Calculated properties

Within r2SCAN meta-GGA, La2RuAg intermetallic in P4/mmm, No. 123 is found to have a volume of 25.0 Å³ per atom.
Within r2SCAN+rVV10, C20O2I2F8 in P2_1/c, No. 14 is found to have a volume of 12.7 Å³ per atom. Experimentally, it has a volume of 13.07 Å³/atom (100 K, diffraction).
Within r2SCAN meta-GGA, Na2SO4-II is found to have a volume of 12.3 Å³ per atom. In the lab, Na2SO4 (Cmcm) shows a volume of 12.57 Å³/atom (diffraction).
Within r2SCAN meta-GGA, Ca4Pt intermetallic in Pm-3m, No. 221 is found to have a volume of 36.2 Å³ per atom.
yttrium cobalt sulfide (Y2CoS) in Cmcm, No. 63 was studied in r2SCAN meta-GGA, where its volume equals 21.4 Å³ per atom.
La2Pt3AlSn4 intermetallic in P-4m2, No. 115 was studied in r2SCAN meta-GGA, where its volume equals 22.8 Å³ per atom.
Au2Zn4Sn intermetallic in P4_2/mnm, No. 136 was studied in r2SCAN meta-GGA, where its volume equals 17.9 Å³ per atom.
Within r2SCAN+rVV10, rubidium samarium bismuth selenide (Rb4Sm3BiSe8) in R-3m, No. 166 is found to have a volume of 31.4 Å³ per atom.
CoPd6Ag intermetallic in P4/mmm, No. 123 was studied in r2SCAN meta-GGA, where its volume equals 14.9 Å³ per atom.
BaYPd2 intermetallic in P4/mmm, No. 123 was studied in r2SCAN meta-GGA, where its volume equals 24.9 Å³ per atom.
BaAgAuIn intermetallic in R3m, No. 160 was studied in r2SCAN meta-GGA, where its volume equals 28.3 Å³ per atom.
cerium indium sulfide (CeIn3S6) in P2_1/m, No. 11 was studied in r2SCAN meta-GGA, where its volume equals 22.4 Å³ per atom.
Within r2SCAN meta-GGA, Ta5Ru intermetallic in P4/mmm, No. 123 is found to have a volume of 17.2 Å³ per atom.
Within r2SCAN meta-GGA, Ca8Rh3Pt2 intermetallic in Cmmm, No. 65 is found to have a volume of 25.2 Å³ per atom.
Co3Ge2 in Cmcm was studied in r2SCAN meta-GGA, where its volume equals 12.5 Å³ per atom.
rubidium sodium telluride (RbNa5Te3) in Cmcm, No. 63 was studied in r2SCAN+rVV10, where its volume equals 33.0 Å³ per atom.
barium copper germanide (BaCuGe) in P2_13, No. 198 was studied in r2SCAN meta-GGA, where its volume equals 25.2 Å³ per atom.
C10H14Cl2N8O3 in P-1 was studied in r2SCAN+rVV10, where its volume equals 10.0 Å³ per atom.
Within r2SCAN meta-GGA, Y2Au2In3 intermetallic in C2/m, No. 12 is found to have a volume of 23.2 Å³ per atom.
Within r2SCAN+rVV10, barium aluminum bromide (BaAl2Br8) in P2/c, No. 13 is found to have a volume of 34.8 Å³ per atom.
Zr2FePdCu2In2 in P-4m2, No. 115 was studied in r2SCAN meta-GGA, where its volume equals 16.7 Å³ per atom.
Within r2SCAN meta-GGA, MnPd5Ag2 intermetallic in I4/mmm, No. 139 is found to have a volume of 15.4 Å³ per atom.
Hf2Zr2Ni2In5 intermetallic in P2/m, No. 10 was studied in r2SCAN meta-GGA, where its volume equals 20.1 Å³ per atom.
K2C2O4 in Pbam, No. 55 was studied in r2SCAN meta-GGA, where its volume equals 14.2 Å³ per atom. Experimentally, it has a volume of 14.35 Å³/atom (diffraction).
Within r2SCAN meta-GGA, barium plutonium fluoride (BaPuF6) in Fm-3m, No. 225 is found to have a volume of 26.7 Å³ per atom.
Y4Pd6Pt7 in Im-3m was studied in r2SCAN meta-GGA, where its volume equals 17.9 Å³ per atom.
lanthanum zinc germanide (La3Zn3Ge2) in Cmcm, No. 63 was studied in r2SCAN meta-GGA, where its volume equals 24.7 Å³ per atom.
yttrium manganese boride (YMn4B4) in P2/c, No. 13 was studied in r2SCAN meta-GGA, where its volume equals 11.0 Å³ per atom.
Within r2SCAN+rVV10, RbInSe2 in C2/c is found to have a volume of 33.1 Å³ per atom. In experiments on it, the volume is 32.77 Å³/atom (diffraction).
Within r2SCAN meta-GGA, RbNaTeF6 in P312, No. 149 is found to have a volume of 19.7 Å³ per atom.
barium rhodium oxide (Ba3RhO5) in P4/mbm, No. 127 was studied in r2SCAN meta-GGA, where its volume equals 17.9 Å³ per atom.
Within r2SCAN+rVV10, Y6Ge2BiTe3 in C2/m, No. 12 is found to have a volume of 28.4 Å³ per atom.